Simulation summary

We ran GGA-PBE on cubic perovskite BaFeO3 (NM calculation) (remark: doubtful) and found that its density of electronic states g(E) within roughly 0.4 eV on either side of the Fermi level is 1.260 states/eV per atom.

We ran rev-vdW-DF2 on ordered BaTi0.5Zr0.5O3 [P4/mmm] (+2% [100] uniaxial strain, lateral dimensions fixed) and found that its computed bandgap energy is 2.09 eV. In the lab, unstrained BaTi0.5Zr0.5O3 (alloy, Pm-3m) shows a band gap of 3.3 eV (diffuse reflectance).

When cubic PbHfO3 [Pm-3m] (under an applied pressure of 3 GPa) is calculated with GGA-PBE, the orientationally averaged effective hole mass (harmonic average) is 0.456 m0.

We ran GGA-PBEsol on HfZrGeO6 [P3m1] and found that its computed bandgap energy is 1.94 eV.

We ran WC on LuScB2S6 [R-3] and found that its conduction-band effective mass is 1.02 m0.

We ran r2SCAN meta-GGA on TiTaC2 [R-3m] and found that its lowest optical phonon frequency at Γ (imaginary shown as negative) is 180.7 cm^-1.

We ran MACE-MPA-0 (machine-learned potential) on RhAl5 [Amm2] (+3% strain applied along the [010] axis) and found that its E_strain is 3.796 meV per atom and its σ (uniaxial, tension positive) is 2.474 GPa.

When ordered Hf0.25Zr0.75Se2 [C2/m] (+1.2% strain applied along the [100] axis) is calculated with PET-OMat-S (machine-learned potential), the volume per atom is 26.6 Å³ per atom.

We ran RPBE on NbAs [P63/mmc] and found that its density of electronic states g(E) within roughly 0.2 eV on either side of the Fermi level is 0.597 states/eV per atom.

We ran GGA-PBEsol on K4CdAs2 [R-3m] and found that its stiffness matrix element C33 is 38.47 GPa, its stiffness matrix element C44 is 4.94 GPa, its ν (Hill average) is 0.289, its aggregate compressional wave velocity VP is 3.158 km s⁻¹, its transverse acoustic velocity vT in polycrystalline form is 1.719 km s⁻¹ and its Debye temperature ΘD from the average sound velocity is 170.5 K.

We ran PET-OMat-S (machine-learned potential) on Hf2Zr2C3N [R-3m] and found that its enthalpy of formation is -1.22 eV atom⁻¹.

We ran SevenNet-0 (machine-learned potential) on CsCl-type YCu (under an applied pressure of 1 GPa) and found that its volume per atom is 20.8 Å³ per atom.

When ordered Mg0.25Zn0.75Se0.5Te0.5 [P3m1] (+0.8% equibiaxial strain in (0001)) is calculated with GGA-PBEsol, the orientationally averaged effective hole mass (harmonic average) is 0.304 m0, the E_strain is 0.916 meV per atom and the direction-averaged in-plane stress σip (positive for tension) is 0.777 GPa.

We ran GGA-PBE on hcp Li [P63/mmc] and found that its mass density is 0.573 g cm⁻³, its average nearest-neighbour interatomic distance is 3.051 Å, its cell length a is 3.056 Å, its c lattice constant is 4.978 Å and its mean Li-site bond distance (CN = 12) is 3.053 Å. As measured, it has a density of 0.544 g/cm³ (hcp, 78 K, X-ray diffraction) and a = 3.111 Å (β (A3, hcp), below 78 K).

We ran GLLB-SC on GaAl5P6 [Cm] (biaxially strained by +3% in the (100) plane, cell otherwise fixed) and found that its orientationally averaged effective hole mass (harmonic average) is 0.389 m0.

When stannite-type Cu2MnSnS4 (-0.75% equibiaxial strain in (100)) is calculated with WC, the computed bandgap energy is 0.00 eV. As measured, unstrained Cu2MnSnS4 (stannite, I-42m) has a band gap of 1.59 eV (direct).